DFT-PBE gives ZrS2(001) surface in P2_1/c (slab thickness = 9.3 Å) an ionization potential (IP) of 5.44 eV. When ZrS2 (P-3m1) is measured, the ionisation energy is 6.9 eV (single crystal, (001) face, photoemission threshold). DFT-HSE06 gives Ru substituting for Ta (6-fold site) in MgTiTa2O8 in P2 (1 in 4) (remark: doubtful) a calculated max. energy gap near EF of 2.430 eV. DFT-PBEsol predicts that CuPt-ordered InAlP2(11-20) surface (slab thickness = 6.0 Å) has a CBM depth below vacuum of 4.92 eV. DFT-r2SCAN gives Si3GeCSn in Cm (remark: doubtful: the cell and its end members may not have kept one structure) a ΔH_mix relative to Si3Ge2Sn (Cm) and Si3C2Sn (Cm) of 56.99 meV/atom. r2SCAN+rVV10 predicts that a silver substitutional on gold in LiAuF6 in R-3 (substituted fraction x = 1/4) has a calculated max. energy gap near EF of 1.491 eV and a calculated occupied-unoccupied gap of 1.491 eV. PET-MAD-S 1.6+D3(BJ) (machine-learned potential) gives WMoSe4 in Pmma an average volume per atom of 20.8 Å³ per atom. MACE-MPA-0 (machine-learned potential) predicts that α-CuInSe2(110) surface (slab thickness = 4.1 Å) has a surface energy γ of 0.32 J/m2. DFT (LDA) gives Li3PS4(100) surface in I-42m (slab thickness = 14.0 Å) a CBM depth below vacuum of 3.76 eV. DFT (LDA) predicts that GaAl2As3(11-20) surface in P3m1 (slab thickness = 4.0 Å) (remark: doubtful: it includes the strain energy of another functional's geometry) has a surface energy γ of 0.75 J/m2. DFT-PBEsol gives ScAlB2N4 in Pm a ρ_calc of 3.547 g/cc, a ⟨dNN⟩ of 1.675 Å, a length of lattice vector a of 4.539 Å, a cell parameter along the b axis of 2.902 Å, a cell length c of 5.316 Å and a ∠(a, c) of the conventional cell of 90.32 °. DFT-PBE gives neutral antisite aluminum on the copper sublattice in NiCuAl in Imm2 (supercell size: 27 atoms) a mean radial shift ⟨Δr⟩ of the defect's first neighbours (negative if inward) of 0.011 Å and a maximum displacement of a host atom from its unrelaxed position of 0.172 Å. DFT-PBEsol gives InGaAl2Sb4 in I-42m (remark: doubtful) a static relative permittivity of 18.0. HSE06@PBE gives PbSbAsO6(11-20) surface in P312 (slab thickness = 10.4 Å) a calculated E_gap of 3.85 eV. PBE+D3(BJ) gives an arsenic substitutional on sulfur (site 4 of 4) in TaW2MoS8 in P-6m2 (substituted fraction x = 1/24) an energy of substitution of 2.41 eV. DFT-PBE gives TiSiO4 in Pmn21 an E_form of -2.77 eV/atom. DFT-r2SCAN predicts that an indium substitutional on silicon in SiGe in P3m1 (substituted fraction x = 1/18) (remark: doubtful) has an energy of substitution of 0.84 eV.